{"compound": "SrHfF6", "space_group": "Fm-3m, #225", "method": "mBEEF", "average volume per atom [Å3/atom]": 21.5, "lab value": "SrHfF6 (P21/c): volume 15.94 Å³/atom (293 K, diffraction)"}
{"compound": "half-Heusler LiZnAs", "system": "1.5 GPa", "method": "HSE06 hybrid DFT", "theoretical smallest direct gap [eV]": 1.751, "lab value": "LiZnAs (F-43m) at ambient pressure: band gap 1.5 eV (direct)"}
{"compound": "Pd2Cd5Au", "space_group": "Cmmm", "method": "DFT (PBEsol)", "remark": "doubtful: the cell and its end members may not have kept one structure", "ΔH_mix relative to PdAu3 (I4/mmm) and PdCd3 (I4/mmm) [meV atom⁻¹]": -43.29}
{"compound": "MgTaAu2", "space_group": "P4/mmm, #123", "method": "r2SCAN meta-GGA", "mass per unit volume [g/cc]": 14.34, "mean nearest-neighbour (NN) spacing [angstrom]": 2.862, "lattice parameter a [angstrom]": 3.000, "cell length c [angstrom]": 7.711, "mean Au-site bond distance (CN = 12) [angstrom]": 2.911}